Computed values

Q: What does DFT (PBE) give for CGeSi2 in P3m1 (+1.5% (0001) biaxial strain)?
A: The lattice parameter a is 3.524 Å, the unit-cell edge length c is 17.70 Å, the ρ_calc is 3.686 g/cm3, the mean NN distance is 2.071 Å, the shortest Ge nearest-neighbour distance is 2.284 Å and the longest Ge–neighbour distance in the first coordination sphere is 2.407 Å.

Q: What does DFT (PBEsol) give for MnSb in P63/mmc (relaxed from P63/mmc)?
A: The lattice parameter a is 3.988 Å, the unit-cell edge length c is 5.458 Å, the ρ_calc is 7.807 g/cm3, the mean NN distance is 2.676 Å and the minimum distance from Mn to any other atom is 2.676 Å.
Experimentally, it has a = 4.12, c = 5.784 Å (diffraction) and a density of 6.9 g/cm³.

Q: What does DFT (PBEsol) give for RhPtCo3Al10 in Pm?
A: The lattice parameter a is 4.982 Å, the b lattice parameter is 4.155 Å, the unit-cell edge length c is 11.51 Å, the ρ_calc is 5.300 g/cm3, the mean NN distance is 2.439 Å and the β (conventional cell) is 101.7 deg.

Q: What does DFT (PBEsol) give for TiSiC2 in R3m?
A: The lattice parameter a is 3.169 Å, the unit-cell edge length c is 15.99 Å, the ρ_calc is 3.583 g/cm3 and the mean NN distance is 1.927 Å.